DFT results

[rev-vdW-DF2] Bi2OS2 (space group P4/nmm): volume = 22.0 Å³/atom
[r2SCAN meta-GGA] Ba2SrTeO6 (space group R-3): volume = 15.9 Å³/atom
[HSE06 hybrid DFT] Ag2TaNbO6 (space group P4/mmm): volume = 12.4 Å³/atom
[r2SCAN meta-GGA] Sr2Au3In6 (space group P-62m): volume = 26.0 Å³/atom
[r2SCAN meta-GGA] C14 ZrOs2: volume = 16.7 Å³/atom; vs measured: volume = 16.57 Å³/atom (diffraction)
[r2SCAN meta-GGA] PmAlSi (space group I41md): volume = 21.4 Å³/atom
[r²SCANh] AgAlSnS4 (space group P4322): volume = 20.6 Å³/atom
[r2SCAN meta-GGA] TaGe (space group P213): volume = 16.7 Å³/atom